AlB2-type VB2, -2.4% isotropic strain within the (0001) plane | DFT-LDA | V/N 7 Å³ per atom; vs experimental value: unstrained VB2 (P6/mmm): volume 7.82 Å³/atom (diffraction)